Simulation summary

GaCuHf$_4$ (space group I422, #97) / r2SCAN / cell volume per atom: 18.9 A^3/atom
YSc2InN4 (space group Cmmm), +1% biaxial strain in the (001) plane, other dimensions held / WC / calculated direct band gap: 0.766 eV
AgSc$_2$Si$_2$ (space group P4/mbm, #127) / r2SCAN / a-axis length: 6.663 angstrom / c: 4.010 angstrom / density: 4.737 g/cc / average nearest-neighbour interatomic distance: 2.571 angstrom
ordered Cs$_2$S$_{0.5}$Se$_{0.5}$ (space group P4/mmm, #123) / PBEsol / cell volume per atom: 45.3 A^3/atom
cubic rhenium trioxide, uniaxially strained by +1.5% along [111] / PBEsol / intrinsic resistivity at 300 K: 5.3 μΩ-cm; vs experiment: unstrained ReO3 (Pm-3m): resistivity 10 μΩ cm (300 K)
Bi$_2$O$_2$S (bismuth oxysulfide) (space group Pnnm, #58) / BLYP (remark: doubtful: it includes the strain energy of another functional's geometry) / formation energy per atom: -0.86 eV atom⁻¹
AgBa$_2$LiP$_2$ (space group P$\bar{6}$m2, #187) / PBEsol (remark: without LO-TO splitting) / top zone-centre optical mode: 364 1/cm
Sc$_2$CS (space group R3m, #160), +2% biaxial strain in (0001), no Poisson relaxation / r2SCAN / average nearest-neighbour interatomic distance: 2.444 angstrom / minimum distance from Sc to its nearest neighbors: 2.352 angstrom / maximum first-shell bond length around scandium: 2.384 angstrom
ScLaMg6 (space group P4/mmm, #123) / PET-OMat-S (machine-learned potential) / C$_{44}$: 37.98 GPa / Poisson's ratio from the Hill-averaged bulk and shear moduli: 0.223 / aggregate compressional wave velocity V$_P$: 5.021 km/s / aggregate shear-wave velocity V$_S$: 2.998 km/s / Θ$_D$ (elastic): 339.8 K
Lu$_3$TeS$_2$ (space group P$\bar{3}$m1, #164) / HSE06 / compression modulus: 90 GPa
3C-silicon carbide, under biaxial strain of +1% in the (111) plane / GFN1-xTB (tight binding) (remark: without LO-TO splitting) / top zone-centre optical mode: 681 1/cm; vs experiment: unstrained SiC (3C (zinc blende), F-43m): highest zone-centre phonon 797.5 cm⁻¹ (292 K, FTIR reflectance)
Zn$_4$Hg$_4$Se$_5$S$_3$ (space group P1, #1) / Stillinger-Weber (force field) / shear modulus (VRH average): 25.95 GPa / Hill-averaged Young's modulus: 68.96 GPa / Γ-point frequency of the computational cell's topmost phonon branch: 432.1 1/cm / formation energy referenced to the Pna21 phases of HgZnS$_2$ and HgZnSe$_2$: 2.038 meV per atom / Poisson's ratio from the Hill-averaged bulk and shear moduli: 0.329 / aggregate compressional wave velocity V$_P$: 3.907 km/s
In2GaTe2Se (space group P-3m1) / r2SCAN / cell volume per atom: 26.8 A^3/atom
TiAu4 (space group I4/m), +1.5% uniaxial strain along [100], other dimensions held / WC / calculated energy gap: 0.00 eV
Pt6ZnSb (space group Fm-3m) / PBEsol / lowest ω$_{opt}$(Γ) (< 0 if imaginary): -34.45 1/cm
A15 AuV$_3$ (space group Pm$\bar{3}$n, #223), under biaxial strain of +1.2% in the (001) plane / HSE06 / calculated energy gap: 0.00 eV; vs experiment: unstrained AuV3 (A15, Pm-3n): band gap 0 eV (a metal, no gap)
Au$_2$Ta (space group P6/mmm, #191) / r2SCAN / mean density of states in a window of roughly ±0.4 eV centred on E$_F$: 0.315 states/eV per atom / Γ-point frequency of the computational cell's topmost phonon branch: 178.1 1/cm
LaYCu2Se4 (space group P-3m1) / PBEsol / average high-frequency dielectric constant: 6.206 / long-wavelength index of refraction (isotropic average): 2.491
TiW$_2$C$_2$Si (space group Cm, #8) / BEEF-vdW / calculated energy gap: 0.00 eV
HgGaSTe (space group P-3m1) / r2SCAN+D3(BJ) / formation energy per atom: -0.35 eV atom⁻¹
VRuAgZn (space group F-43m), on the lattice of VRuRhZn / HSE06 / total magnetic moment per atom: 0.48 μ_B/atom
Cd2HgZnTe4 (space group Pm) / LDA (remark: doubtful: the gap is so narrow that the bands may be inverted) / electron band mass: 0.03 m₀
Hf$_2$N$_2$O (space group I4/mmm, #139) / PET-OMAD-S (machine-learned potential) (remark: without LO-TO splitting) / top zone-centre optical mode: 786 1/cm
InCuNiHf (space group F$\bar{4}$3m, #216) / HSE06 / mean density of states in a window of roughly ±0.2 eV centred on E$_F$: 0.261 states/eV per atom / average v$_F$: 6.508 10⁵ m/s
BiIn$_4$ (space group P$\bar{3}$m1, #164) / PBEsol (remark: without LO-TO splitting) / top zone-centre optical mode: 117 1/cm
V$_2$LuLaO$_8$ (space group I$\bar{4}$m2, #119) / HSE06 / calculated energy gap: 4.62 eV
Sc2ZrGaC (space group P4/mmm), on the lattice of Sc2TiGaC / r2SCAN / calculated energy gap: 0.00 eV
TaZr$_3$N (space group Pm$\bar{3}$m, #221), cell parameters taken from Ti$_3$TaN / LDA / mean density of states in a window of roughly ±0.2 eV centred on E$_F$: 0.480 states/eV per atom
SnPb$_5$S$_4$Se$_2$ (space group P$\bar{3}$m1, #164), +2.4% biaxial strain in (11$\bar{2}$0), no Poisson relaxation / LC-ωPBE / calculated direct band gap: 4.567 eV / energy difference ΔE with respect to the unstrained lattice: 12.65 meV per atom / mean in-plane stress σ$_∥$ (positive = tensile): 2.831 GPa
Ba2Te2SeS (space group P1), +2.4% biaxial strain in the (001) plane / MS0 / energy difference ΔE with respect to the unstrained lattice: 6.805 meV per atom / mean in-plane stress σ$_∥$ (positive = tensile): 1.156 GPa
Cs$_2$PbCl$_6$ (cesium hexachloroplumbate(IV)) (space group P$\bar{3}$m1, #164) / PBEsol / lowest ω$_{opt}$(Γ) (< 0 if imaginary): 40.22 1/cm / average high-frequency dielectric constant: 3.433 / long-wavelength index of refraction (isotropic average): 1.853
Mg3Cd2 (space group C2/m) / PET-MAD-S 1.6 (machine-learned potential) / cell volume per atom: 22.4 A^3/atom